According to PBE, TiWO₅ in #26 (+2% equibiaxial strain in (001)) has an average electron effective mass of 1.35 m₀. According to HSE06, an atomically thin sheet of HfSnS₄ (lattice fixed to that of TiSnS₄) has a theoretical lowest direct band-gap energy E_dir of 1.887 eV. At the LDA level, ordered W₀.₅Mo₀.₅STe in #187 (remark: doubtful: the gap is so narrow that the bands may be crossed or inverted) shows a theoretical lowest direct band-gap energy E_dir of 0.212 eV. At the PET-OMat-S+D3(BJ) (machine-learned potential) level, ordered Ba₀.₅Sr₀.₅HfO₃ in #123 shows an atomic volume of 14.3 Å3/atom. At the PET-OMAD-S (machine-learned potential) level, HfNbN2 in P-6m2 shows a K0 of 265 GPa. According to rSCAN, cadmium germanium nitride in #156 (+3% equibiaxial strain in (101̄0)) (remark: doubtful: it includes the strain energy of another functional's geometry) has a strain energy of 17.21 meV atom⁻¹. According to PET-OMat-S (machine-learned potential), ordered In₀.₄Sc₀.₂Al₀.₄N in #160 has an elastic constant C44 of 46.16 GPa, a νH of 0.309, a polycrystalline P-wave velocity of 6.839 km/s, a transverse elastic wave velocity in the polycrystal of 3.593 km/s and a Debye temperature from elastic wave velocities of 501.8 K. At the PET-OMat-S (machine-learned potential) level, MnPtO₃ in #161 shows a shear modulus (VRH average) of 56.47 GPa, an E_VRH of 151.9 GPa, an elastic constant C11 of 266.2 GPa, an elastic constant C12 of 150.9 GPa, an elastic constant C13 of 136.0 GPa and an elastic constant C33 of 163.2 GPa. At the PBE+D3 level, ZnSnN2 in P-4m2 shows a ΔHf of 0.01 eV atom⁻¹. According to CHGNet 0.3.0 (machine-learned potential), HfMoV₂O₈ in #3 has a lowest q = 0 optical phonon frequency ν_opt (minus sign if imaginary) of -181.3 cm-1. At the PET-OMat-S (machine-learned potential) level, ruthenia in #136 shows an atomic volume of 10.6 Å3/atom. In the lab, RuO2 (P42/mnm) shows a volume of 10.45 Å³/atom (diffraction). At the HSEsol level, ordered Sc₀.₅In₀.₅N in #123 ([001] axis strained by +1%, remaining dimensions unchanged) shows a theoretical lowest direct band-gap energy E_dir of 2.177 eV. According to rSCAN, rhombohedral perovskite potassium metaniobate has a theoretical lowest direct band-gap energy E_dir of 3.765 eV. At the HSE06@PBE level, 10H-zinc monosulfide (-1.6% equibiaxial strain in (0001)) shows a theoretical lowest direct band-gap energy E_dir of 3.375 eV. Measurements on unstrained ZnS (sphalerite, F-43m) find a band gap of 3.6 eV (at Γ). At the LAK level, Hf2TiS6 in C2/m (-2% biaxial strain in the (001) plane) shows a direction-averaged hole mass mh (harmonic mean) of 0.348 m₀. According to PBEsol, Mg4SSeTe2 in Pm has a theoretical lowest direct band-gap energy E_dir of 1.449 eV.